{"compound": "BaTcO3 (barium technetium oxide)", "space_group": "Pm-3m", "system": "double counting: following, kelvin: 600", "method": "PBEsol+DMFT at 600 K", "magnetic-ion contribution to the states at the poorer edge of the DMFT gap (0 if there is no gap or a wide band sets it) [%]": 69}
{"compound": "K2PtSe2 (potassium platinum selenide)", "space_group": "Immm", "method": "HSE06", "theoretical electronic band gap [eV]": 1.97}
{"compound": "KCrFeP2 (potassium chromium iron phosphide)", "space_group": "P4/nmm", "method": "r2SCAN", "largest atom-resolved magnetic moment [Bohr magnetons]": 2.52, "magnetization [T]": 0.00, "unsigned degree of spin polarisation at EF [%]": 0.0, "magnetic energy difference ΔE = E_other − EFM (lowest-energy other order) [meV per magnetic atom]": -131.8}
{"compound": "intermetallic Fe2PdPt", "space_group": "P4/mmm", "method": "r2SCAN", "formation enthalpy [eV per atom]": -0.24}
{"compound": "nickel metaphosphate", "space_group": "C2/c", "method": "r²SCAN+U", "net magnetic moment μ [μB per atom]": 0.00}
{"compound": "Rb2HgNiF6 (rubidium mercury nickel fluoride)", "space_group": "Fm-3m", "method": "r²SCAN+U", "calculated density [g/cm^3]": 5.71, "energy above the convex hull of competing phases [meV per atom]": -7}
{"compound": "Na3NCl6", "space_group": "P-1", "method": "HSE06", "theoretical electronic band gap [eV]": 4.27}
{"compound": "SbAsO3", "space_group": "P21/c", "method": "r2SCAN", "mean atomic volume [Å^3/atom]": 16.8, "experiment": "volume 16.33 Å³/atom (diffraction)"}
{"compound": "Cs2TiO3", "space_group": "Cmcm", "method": "DD-r²SCANH with spin-orbit coupling", "offset of the lowest direct gap above the band gap computed with DD-r²SCANH [eV]": 0.10}
{"compound": "CaHg2I2 (calcium mercury iodide)", "space_group": "P-3m1", "method": "DD-RSH-CAM with spin-orbit coupling", "theoretical electronic band gap [eV]": 2.29}
{"compound": "RbRuBr6", "space_group": "R-3m", "system": "gap: HSE06, wavelength: 589, thickness: 500", "method": "r²SCAN+rVV10 with independent particles and HSE06's gap", "high-frequency dielectric constant ε∞ in the independent-particle approximation": 8.22}
{"compound": "Ba2Fe(CN)6", "space_group": "P-3", "system": "compare: mixture", "method": "LDA", "V_LDA [Å^3/atom]": 14.03, "E_f (LDA) [eV per atom]": -0.421}
{"compound": "Sb(N3)3", "space_group": "R-3", "method": "r²SCAN+D4", "net magnetic moment μ [μB per atom]": 0.00}
{"compound": "Ca4Sb3 (calcium antimonide)", "space_group": "I-43d", "system": "spin polarisation off", "method": "r²SCAN+rVV10", "mean atomic volume [Å^3/atom]": 29.9}
{"compound": "U3VSb5", "space_group": "P63/mcm", "method": "PBE", "theoretical electronic band gap [eV]": 0.00}
{"compound": "CaTi2Ga4", "space_group": "I4/mmm", "method": "PBE", "calculated density [g/cm^3]": 5.43, "energy above the convex hull of competing phases [meV per atom]": 55, "cohesive energy (E_coh) [eV per atom]": 3.72, "density of states at the Fermi energy [per eV per atom]": 0.86}